Calculated properties

Calculations on ordered PtGe₀.₅Si₀.₅(100) (space group Pmn2₁, orthorhombic) (3.6 Å thin film) with DFT-PBEsol yield an average nearest-neighbor distance of 2.436 Å, a geometric slab thickness excluding atomic radii of 2.970 Å and a shortest interatomic contact of 2.399 Å.
Calculations on TlNiFeS₂ (space group I4̄m2, tetragonal) with SevenNet-0 (machine-learned potential) (remark: not the ground state) yield a lowest optical phonon frequency at Γ (imaginary shown as negative) of 13.45 cm⁻¹.
Calculations on AlCuCoW(110) (space group P4mm, tetragonal) (5.9 Å thin film) with EAM (force field) yield a surface energy γ of 1.80 J/m^2.
Calculations on a neutral missing Li atom (v_Li) in layered alpha-lithium aluminate (calculated in a cell of 28 atoms) with DFT-PBEsol yield a calculated largest eigenvalue gap in the neighborhood of the Fermi level of 6.443 eV and a calculated energy of the lowest unoccupied state relative to the highest occupied state of 0.000 eV.
With DFT (r2SCAN), we obtain for HInO₂(100) (space group Pmn2₁, orthorhombic) (11.7 Å thin film) a calculated band gap E_g of 2.16 eV. In experiments on HInO2 (Pmn21), the optical gap is 3.7 eV (at an unstated temperature, by diffuse reflectance, on a powder).
Calculations on a Fe substitutional on Ti (Fe_Ti) in MoTiS₃Te (space group P3m1, trigonal) (1 out of 4) with rev-vdW-DF2 (remark: doubtful) yield an average DOS within approximately ±0.4 eV of the Fermi level of 0.329 states/eV per atom.
Calculations on a two-dimensional (2D) nanosheet of GeSb₂STe₃ (space group R3m, rhombohedral) (1 ML) with rev-vdW-DF2 yield an energy of cleavage of 0.37 J/m^2.
With DFT-PBE, we obtain for ordered Ge₀.₃₇₅Sn₀.₂₅Si₀.₃₇₅ (space group Cm, monoclinic) a heat of formation of 0.10 eV atom⁻¹.